Computed values

| crystal | symmetry | case | theory | remark | result | measured |
|---|---|---|---|---|---|---|
| CuAu-type CuInSe2 | - | +2% strain applied along the [001] axis | GGA-PBE | - | computed electronic band gap 0.0 eV | unstrained CuInSe2 (chalcopyrite, I-42d): band gap 1.02 eV |
| Mg2CdHgTe4 | Cm | - | GGA-PBEsol | - | atomic volume 34 Å³/atom | - |
| Si2GeO6 | C2 | - | HSE | - | computed electronic band gap 6.5 eV | - |
| Lu3ZrTe4 | Pm-3m | - | GGA-PBE | - | heat of formation -0.9 eV atom⁻¹ | - |
| TiIn | P4/mmm | - | WC | - | atomic volume 18 Å³/atom | - |
| high quartz (SiO2) | - | at 4 GPa | non-SCC DFTB (tight binding) | - | enthalpy with the P63/mmc phase taken as zero -104.5 meV atom⁻¹ | - |
| MoNbAg2Al4 | Pmm2 | -2.4% equibiaxial strain in (100) | GGA-PBE | - | electronic density of states near the Fermi level (within about 0.2 eV) 0.615 states/eV per atom | - |
| K2NiF4-type La2CoO4 | - | +2% equibiaxial strain in (110) | MACE-MPA-0 (machine-learned potential) | - | strain-induced change in total energy 6.972 meV atom⁻¹; mean in-plane stress (negative in compression) 3.990 GPa | - |
| cubic ZrO2 | Fm-3m | at 3 GPa | r²SCAN+rVV10 | - | atomic volume 11 Å³/atom | ZrO2 (Fm-3m) at ambient pressure: volume 10.99 Å³/atom (diffraction) |
| MnSnBi | Fmmm | (010) biaxial strain, ε_∥ = -2.25%, ε_⊥ = 0 | GGA-PBE | - | magnetization M 1.0 μ_B/atom | - |
| Ga3AlO6 | Cm | - | r²SCAN | doubtful: it includes the strain energy of another functional's geometry | heat of formation -2.4 eV atom⁻¹ | - |
| ordered TaGe0.5Si1.5 | Amm2 | - | BLYP | - | atomic volume 16 Å³/atom | - |
| CuPVO4 | P21/c | - | PBE+U | - | max. atomic spin moment m_s 2.710 Bohr magnetons | - |
| ZrFePd | Imma | - | revPBE | - | magnetization M 0.5 μ_B/atom | - |
| Ge2VBiS5 | P3m1 | at 3 GPa | rVV10 | - | max. atomic spin moment m_s 1.785 Bohr magnetons | - |
| ScAlO3 | R3c | +3% equibiaxial strain in (0001) | GGA-PBE | - | hole eff. mass (directional harmonic avg.) 0.975 mₑ; strain-induced change in total energy 24.15 meV atom⁻¹; mean in-plane stress (negative in compression) 12.68 GPa | - |